| compound | symmetry | method | volume [Å³/atom] | lab value |
|---|---|---|---|---|
| Na6CoBr8 | Fm-3m | r2SCAN meta-GGA | 27 | - |
| C15 Fe2Zr | - | r2SCAN meta-GGA | 15 | volume 14.83 Å³/atom (diffraction) |
| Mn2CuO5 | C2/c | r²SCAN+U+rVV10 | 10 | - |
| cubic SrCsCl3 | Pm-3m | r²SCAN+rVV10 | 36 | - |
| alpha-SrSiO3 | C2/c | r2SCAN meta-GGA | 15 | volume 14.87 Å³/atom (293 K, diffraction) |
| ZnGaPS | Pmm2 | r2SCAN meta-GGA | 20 | - |
| Ti2MgB6 | P6/mmm | r2SCAN meta-GGA | 9 | - |
| CuScSi | P-62m | r2SCAN meta-GGA | 15 | - |